NaInS2 (R-3m): theory against experiment

Lattice constant a. Measurements give 3.803 Å (α-NaFeO2 type, X-ray diffraction). Calculations give 3.82 Å with DFT-r2SCAN, 3.85 Å with DFT-PBE and 3.8 Å with DFT-PBEsol.

Lattice constant c. Measurements give 19.89 Å (α-NaFeO2 type, X-ray diffraction). Calculations give 19.86 Å with DFT-r2SCAN, 19.89 Å with DFT-PBEsol and 20.11 Å with DFT-PBE.

Volume. Experiment gives 20.76 Å³/atom (diffraction). Calculations give 20.83 Å³/atom with r2SCANh, 21.57 Å³/atom with optB88-vdW, 21.61 Å³/atom with SevenNet-l3i5 (machine-learned potential), 21.27 Å³/atom with LAK, 19.81 Å³/atom with HSE06+D3, 21.3 Å³/atom with AM05, 20.98 Å³/atom with DFT-r2SCAN, 20.54 Å³/atom with PET-OMat-S+D3(BJ) (machine-learned potential), 21.51 Å³/atom with DFT-PBE, 21.51 Å³/atom with MACE-MPA-0 (machine-learned potential), 21.06 Å³/atom with PET-MAD-S 1.6 (machine-learned potential), 19.99 Å³/atom with DFT (LDA), 20.97 Å³/atom with DFT-HSE06 and 20.73 Å³/atom with DFT-PBEsol.

Band gap. Experiment gives 2.3 eV. Calculations give 3.25 eV with an optimally tuned hybrid with spin-orbit coupling, 2.74 eV with HSEsol, 3.45 eV with DD-RSH-CAM with spin-orbit coupling, 2.93 eV with GW (G0W0 from PBE), 3.30 eV with G0W0 with spin-orbit coupling, 3.28 eV with GW (G0W0 from r2SCAN), 3.20 eV with mBJ, 2.31 eV with DFT-r2SCAN, 2.29 eV with r2SCAN+rVV10, 2.81 eV with HSE06 with spin-orbit coupling, 1.83 eV with DFT-PBE, 3.46 eV with QSGW with the vertex, 2.81 eV with DFT-HSE06 and 1.79 eV with DFT-PBEsol.